Simulation summary

Li2SnO3 [Cmmm] by DSH → calculated smallest valence-to-conduction band gap at the same k-point 6.045 eV
Y3Cu2Ag [P4/mmm], on the lattice of Y3Au2Ag by HISS+SOC → DOS near EF (about ±0.2 eV) 0.526 states/eV per atom
MgHfIrIn [#216] by PET-OMAD-S (machine-learned potential) → average volume per atom 18 Å3/atom
V2O5 [#2], +2% uniaxial strain along [100], other dimensions held by PET-OMat-S+D3(BJ) (machine-learned potential) → lowest Γ-point phonon frequency excluding acoustic modes (imaginary reported as negative) 71.00 cm^-1
Na2SnZrSe2S2 [#10] by BEEF-vdW → highest Γ-point phonon frequency of the simulation cell 257.3 cm^-1, energy of mixing ΔE_mix (reference states: Na2SnZrSe4 and Na2SnZrS4, both in space group P2/m) 12.92 meV per atom
In3GaAlAs5 [R3m] by DFT (r2SCAN) → mass density 5.174 g/cc, average distance from each atom to its closest neighbor 2.539 angstrom, lattice parameter a 4.194 angstrom, c lattice constant 51.56 angstrom, average As-site bond length (4 nearest neighbors) 2.573 angstrom
GeAs4STe6 [P-3m1] by rVV10 → electron effective mass m* 0.11 m_0
TiMoCo6 [#123] by hybrid DFT (HSE06) → calculated energy gap 0.0 eV
VNi [#11] by MN12-L → DOS near EF (about ±0.2 eV) 1.144 states/eV per atom, mean Fermi speed 2.742 10⁵ m/s
Ba2Te2SeS [#1], +2.4% biaxial strain in the (001) plane by DFT (r2SCAN) (remark: without LO-TO splitting) → highest phonon wavenumber at q = 0 (without LO–TO splitting) 297 cm^-1
CsK2InCl4 [#10], on the lattice of RbK2InCl4 by DD-RSH-CAM → calculated smallest valence-to-conduction band gap at the same k-point 5.916 eV
AgBSe2 [I-42d] by hybrid DFT (HSE06) → electron effective mass m* 0.35 m_0
chalcopyrite CdSnP2 [I-42d], +3% shear strain between [110] and [001] by DFT (r2SCAN) → strain energy Es 3.085 meV per atom, shear component of the stress tensor 1.290 GPa
LuIn2GaO6 [P-6m2] by DFT (PBEsol) → electron effective mass m* 0.21 m_0
HfPdCuSn2 [#119] by PET-OMat-S (machine-learned potential) → enthalpy of formation -0.1 eV per atom
TlVOBr3Cl [#1] by DFT (r2SCAN) (remark: doubtful) → electron effective mass m* 1.23 m_0
Co3PdC [Pm-3m] by hybrid DFT (HSE06) → average volume per atom 11 Å3/atom
HfTiGe2O8 [#82], at 4 GPa by DFT (PBEsol) → calculated smallest valence-to-conduction band gap at the same k-point 2.732 eV
CN [#58], -3% biaxial strain in the (010) plane by hybrid DFT (HSE06) → lowest Γ-point phonon frequency excluding acoustic modes (imaginary reported as negative) 356.3 cm^-1
Al4P2AsSb [#160] by PET-OMAD-S (machine-learned potential) (remark: without LO-TO splitting) → highest phonon wavenumber at q = 0 (without LO–TO splitting) 430 cm^-1
Pd6FeCoAg4 [I4/mmm] by PBEsol+SOC (remark: not the ground state) → magnetic moment 0.5 μB per atom
TiTaPtAl3 [#38] by MACE-MPA-0 (machine-learned potential) → enthalpy of formation -0.5 eV per atom
CsRbLi4AsP [Pmm2] by DFT (PBEsol) (remark: without LO-TO splitting) → highest phonon wavenumber at q = 0 (without LO–TO splitting) 456 cm^-1
CuTlGeS4 [#82] by DFT (r2SCAN) → electron effective mass m* 0.18 m_0
Sc4P3Se [#221] by DFT (PBEsol) → average volume per atom 18 Å3/atom
InAl3P2As2 [#160], at 4 GPa by AM05 → calculated energy gap 1.2 eV
MgSi2 [R-3m] by hybrid DFT (HSE06) (remark: doubtful: it includes the strain energy of another functional's geometry) → enthalpy of formation 0.0 eV per atom
ordered Ga0.25Al0.75N [#160], on the lattice of InAl3N4 by mTASK → calculated smallest valence-to-conduction band gap at the same k-point 3.776 eV; vs experiment: Ga0.25Al0.75N (alloy, wurtzite, P63mc): band gap 5.25 eV (film, 300 K, deep-UV photoluminescence)
Ca5B3O9F [#8], -0.75% uniaxial strain along [010] by DFT (r2SCAN) → average volume per atom 13 Å3/atom; vs experiment: unstrained Ca5B3O9F (Cm): volume 12.59 Å³/atom (diffraction)
Fe2NiSi [Imm2] by HSE12 → average volume per atom 11 Å3/atom
InScCu2O2Te2 [#99], at 15 GPa by PET-OMat-S (machine-learned potential) (remark: without LO-TO splitting) → highest phonon wavenumber at q = 0 (without LO–TO splitting) 562 cm^-1
In3Ga2P2Sb3 [#5] by MACE-MPA-0 (machine-learned potential) → average volume per atom 29 Å3/atom